DFT results

TaS2, two-dimensional (2D) nanosheet / r2SCAN / a: 3.338 Å / average nearest-neighbor distance: 2.473 Å / height difference Δz between the highest and lowest atoms: 3.100 Å / minimum distance from Ta to its nearest neighbors: 2.473 Å / first-shell Ta bond distance (max.): 2.473 Å
C2H6N10S2 in P-1, No. 2 / rVV10 / a: 5.477 Å / lattice parameter b: 5.824 Å / c lattice constant: 7.076 Å / theoretical density: 1.831 g/cm^3 / average nearest-neighbor distance: 1.267 Å
D0a TaNi3, (001) plane strained biaxially by -0.5% / r2SCAN / a: 4.190 Å / lattice parameter b: 5.038 Å / c lattice constant: 4.529 Å / theoretical density: 12.40 g/cm^3 / average nearest-neighbor distance: 2.503 Å / minimum distance from Ta to its nearest neighbors: 2.523 Å [lab value: TaNi3 (Pmmn): a = 4.24, b = 5.1, c = 4.52 Å (diffraction, on the paper's own axes)]
Ni3In in P6_3/mmc, No. 194, -2.4% uniaxial strain parallel to [0001] / r2SCAN / a: 5.329 Å / c lattice constant: 4.084 Å / theoretical density: 9.619 g/cm^3 / average nearest-neighbor distance: 2.516 Å / minimum distance from Ni to its nearest neighbors: 2.480 Å / first-shell Ni bond distance (max.): 2.848 Å [lab value: unstrained Ni3In (Ni3Sn type, P63/mmc): a = 5.32, c = 4.24 Å]
Pd3Si4 in C2/m, No. 12 / r2SCAN / a: 11.96 Å / lattice parameter b: 3.671 Å / c lattice constant: 5.052 Å / theoretical density: 6.495 g/cm^3 / average nearest-neighbor distance: 2.438 Å / β angle of the conventional unit cell: 95.56 °
BaCu2O4 in I41/a / r2SCAN / a: 6.271 Å / c lattice constant: 9.491 Å / theoretical density: 5.845 g/cm^3 / average nearest-neighbor distance: 1.962 Å
Cd6ZrO8 in Fm-3m, No. 225, at 2 GPa / HSE06 / a: 9.378 Å / theoretical density: 7.198 g/cm^3 / average nearest-neighbor distance: 2.232 Å / Zr-site bond length averaged over the 6 nearest neighbours: 2.104 Å
Nb3Te2 in I4/mmm, -0.75% uniaxial strain along [110] / r²SCAN+D3(BJ) / a: 3.480 Å / c lattice constant: 18.26 Å / theoretical density: 8.020 g/cm^3 / average nearest-neighbor distance: 2.865 Å / minimum distance from Nb to its nearest neighbors: 2.862 Å / first-shell Nb bond distance (max.): 3.020 Å
Heusler TiCo2Al / PBEsol / a: 5.759 Å / theoretical density: 6.700 g/cm^3 / average nearest-neighbor distance: 2.494 Å / minimum distance from Ti to its nearest neighbors: 2.494 Å / first-shell Ti bond distance (max.): 2.494 Å [lab value: a = 5.847 Å (L2_1 (Heusler))]
TiSn2O6 in P-31m, P-31m order with 67% unlike pairs / r2SCAN / a: 5.195 Å / c lattice constant: 4.360 Å / theoretical density: 6.213 g/cm^3 / average nearest-neighbor distance: 2.016 Å
Fe3CoPd2Ni6 in P4mm, No. 99 / r2SCAN / a: 3.628 Å / c lattice constant: 10.67 Å / theoretical density: 9.358 g/cm^3 / average nearest-neighbor distance: 2.493 Å / minimum distance from Pd to its nearest neighbors: 2.566 Å / first-shell Pd bond distance (max.): 2.674 Å
Cu5Al2 in I4/mmm, No. 139, at 2.5 GPa / r2SCAN / a: 2.968 Å / c lattice constant: 19.09 Å / theoretical density: 7.338 g/cm^3 / average nearest-neighbor distance: 2.496 Å / Cu-site bond length averaged over the 14 nearest neighbours: 2.666 Å
Ga5N4P in I-4m2, No. 119, (001) plane strained biaxially by +1% / r2SCAN / a: 3.368 Å / c lattice constant: 22.97 Å / theoretical density: 5.551 g/cm^3 / average nearest-neighbor distance: 2.016 Å / minimum distance from P to its nearest neighbors: 2.257 Å / first-shell P bond distance (max.): 2.257 Å
Ta8W in I4/mmm, No. 139 / r2SCAN / a: 9.892 Å / c lattice constant: 3.281 Å / theoretical density: 16.88 g/cm^3 / average nearest-neighbor distance: 2.822 Å
Pt2Cu2Zn in R-3m, No. 166 / r2SCAN / a: 2.700 Å / c lattice constant: 32.33 Å / theoretical density: 14.22 g/cm^3 / average nearest-neighbor distance: 2.591 Å
Co3Ni in P-6m2, at 8 GPa / PBEsol / a: 2.427 Å / c lattice constant: 7.865 Å / theoretical density: 9.749 g/cm^3 / average nearest-neighbor distance: 2.409 Å / minimum distance from Co to its nearest neighbors: 2.405 Å / first-shell Co bond distance (max.): 2.427 Å
zircon-type ScVO4 in I41/amd, -2.4% uniaxial strain along [001] / HSE06 / a: 6.839 Å / c lattice constant: 5.962 Å / theoretical density: 3.808 g/cm^3 / average nearest-neighbor distance: 1.766 Å / minimum distance from Sc to its nearest neighbors: 2.154 Å / first-shell Sc bond distance (max.): 2.316 Å [lab value: unstrained ScVO4 (I41/amd): density 3600 kg/m³, or 3.6 g/cm³; unstrained ScVO4 (zircon, I41/amd): a = 6.775, c = 6.136 Å]
HfFe2Pd9 in P4/mmm / PBEsol / a: 3.880 Å / c lattice constant: 11.60 Å / theoretical density: 11.87 g/cm^3 / average nearest-neighbor distance: 2.711 Å / minimum distance from Fe to its nearest neighbors: 2.693 Å / first-shell Fe bond distance (max.): 2.744 Å
H2TeNF5 in P21 / rev-vdW-DF2 / a: 5.150 Å / lattice parameter b: 8.873 Å / c lattice constant: 5.183 Å / theoretical density: 3.613 g/cm^3 / average nearest-neighbor distance: 1.604 Å / β angle of the conventional unit cell: 112.2 ° [lab value: a = 5.163, b = 9.083, c = 5.262 Å (single crystal, 160 K, single-crystal X-ray diffraction, on the paper's own axes)]
POI3 in Pmn2_1, No. 31, +0.5% uniaxial strain parallel to [001] / HSE06+D3 / a: 11.79 Å / lattice parameter b: 6.140 Å / c lattice constant: 5.678 Å / theoretical density: 3.457 g/cm^3 / average nearest-neighbor distance: 2.036 Å / average Poisson strain: -0.044 %
MoCr4Al in F-43m, No. 216 / r2SCAN / a: 6.723 Å / theoretical density: 7.235 g/cm^3 / average nearest-neighbor distance: 2.511 Å / minimum distance from Al to its nearest neighbors: 2.787 Å / first-shell Al bond distance (max.): 2.911 Å
La2YBiTe2 in Imm2, +2.4% uniaxial strain along [001] / r2SCAN / a: 4.475 Å / lattice parameter b: 6.459 Å / c lattice constant: 14.00 Å / theoretical density: 6.819 g/cm^3 / average nearest-neighbor distance: 3.187 Å / minimum distance from Te to its nearest neighbors: 3.155 Å
MoCu3Se4 in P-43m, No. 215 / r2SCAN / a: 5.605 Å / theoretical density: 5.680 g/cm^3 / average nearest-neighbor distance: 2.423 Å
NbW2Pt2Al4 in C222, No. 21, at 4 GPa / r2SCAN / a: 4.734 Å / lattice parameter b: 8.434 Å / c lattice constant: 6.866 Å / theoretical density: 11.62 g/cm^3 / average nearest-neighbor distance: 2.622 Å / minimum distance from Al to its nearest neighbors: 2.583 Å
AgCuZn4 in C2/m, No. 12 / r2SCAN / a: 8.956 Å / lattice parameter b: 3.413 Å / c lattice constant: 5.786 Å / theoretical density: 8.571 g/cm^3 / average nearest-neighbor distance: 2.612 Å / β angle of the conventional unit cell: 108.5 °
MnPt2Ni4 in C2/m, No. 12 / PBEsol / a: 8.516 Å / lattice parameter b: 2.665 Å / c lattice constant: 7.552 Å / theoretical density: 13.20 g/cm^3 / average nearest-neighbor distance: 2.491 Å / β angle of the conventional unit cell: 93.72 °
VW3Se8 in Pmm2, No. 25, (010) plane strained biaxially by -1.5% / r²SCAN+D3(BJ) / a: 3.253 Å / lattice parameter b: 12.97 Å / c lattice constant: 5.644 Å / theoretical density: 8.603 g/cm^3 / average nearest-neighbor distance: 2.499 Å / minimum distance from Se to its nearest neighbors: 2.461 Å
SnGe5Se3TeS2 in Cm, No. 8 / PBEsol / a: 13.53 Å / lattice parameter b: 3.963 Å / c lattice constant: 11.37 Å / theoretical density: 5.598 g/cm^3 / average nearest-neighbor distance: 2.623 Å / β angle of the conventional unit cell: 117.6 °
Hf2Zr2Se7Te in Cm, No. 8, at 6 GPa / r²SCAN+D3(BJ) / a: 24.36 Å / lattice parameter b: 3.678 Å / c lattice constant: 6.384 Å / theoretical density: 7.340 g/cm^3 / average nearest-neighbor distance: 2.647 Å / minimum distance from Zr to its nearest neighbors: 2.631 Å
Pb2CrReO6 in Fm-3m, No. 225 / PBEsol (remark: doubtful) / a: 7.810 Å / theoretical density: 10.44 g/cm^3 / average nearest-neighbor distance: 2.113 Å
Zr3AlN in Cmcm, No. 63, +1% uniaxial strain parallel to [010] / r2SCAN / a: 3.364 Å / lattice parameter b: 11.66 Å / c lattice constant: 8.963 Å / theoretical density: 5.943 g/cm^3 / average nearest-neighbor distance: 2.398 Å / minimum distance from N to its nearest neighbors: 2.267 Å [lab value: Zr3AlN (Cmcm): a = 3.369, b = 11.498, c = 8.982 Å (single crystal, single-crystal X-ray diffraction, on the paper's own axes)]
OCl2 in I4_1/amd, No. 141, at 1 GPa / HSE06+D3 / a: 7.572 Å / c lattice constant: 9.291 Å / theoretical density: 2.167 g/cm^3 / average nearest-neighbor distance: 1.680 Å / minimum distance from O to its nearest neighbors: 1.680 Å / first-shell O bond distance (max.): 1.680 Å